DFT results

[r2SCAN] orthorhombic Ti2Zr3N5 [Immm]: density of states within about 0.4 eV of the Fermi energy = 0.358 states/eV per atom
[PET-MAD-S 1.6+D3(BJ) (machine-learned potential)] orthorhombic HfZrSi2S2 [Imma]: formation energy from the elements = -1.4 eV/atom
[PW91] orthorhombic Ta3CN2 [Amm2], (010) facet, slab thickness = 13.8 Å: density of states within about 0.2 eV of the Fermi energy = 0.362 states/eV per atom
[HSE06@PBE] Mg3ZnO4 [I4/mmm]: calculated min. direct gap = 5.038 eV
[WC] Pt2GeSi [Pmn21]: density of states within about 0.4 eV of the Fermi energy = 0.262 states/eV per atom
[HSEsol] hexagonal BN [P-6m2]: calculated bandgap = 5.6 eV; vs lab value: optical gap = 6.04 eV (deep-UV cryogenic micro-photoluminescence of the exciton)
[PET-OMat-S (machine-learned potential)] orthorhombic AgBiS [Pnma]: B0 = 33 GPa
[PBE] orthorhombic TiCrO4 [Cmmm], Fe substitutional on Cr (Fe_Cr), site fraction 1/4: cell parameter a = 6.422 Å, b-axis lattice constant = 6.465 Å, unit-cell parameter c = 2.934 Å, average of the 6 shortest interatomic distances from the doping site = 1.911 Å, atomic volume change ΔΩ/Ω0 = -0.690 %